First-principles data

crystal, space group, lab value, theory, result
GaSr2SbS5, Pnma, -, r2SCAN+rVV10, density 3.96 g/cm³; energy above competing phases 20 meV/atom; cohesive energy 4.24 eV/atom
Rh3Mg3Ge (10-11), R-3m, -, r2SCAN, surface energy 1.43 J/m²
β-lithium beryllium silicate, -, volume = 8.88 Å³/atom (diffraction), r2SCAN, volume 8.8 Å³ per atom
Ga2SiTe, P-4m2, -, HSE06, calculated least direct gap 1.67 eV; density 4.73 g/cm³; energy above competing phases 40 meV/atom
Ga2FeMn (111), P4/mmm, -, r2SCAN, surface energy 1.27 J/m²
Pt3Zr5, P63/mcm, -, r2SCAN, energy of formation -0.91 eV per atom
Be2Ti3Si3 (010), Cmcm, -, r2SCAN, surface energy 2.14 J/m²
GaMg2AgTe4, I-42m, -, r2SCAN+rVV10, volume 31.8 Å³ per atom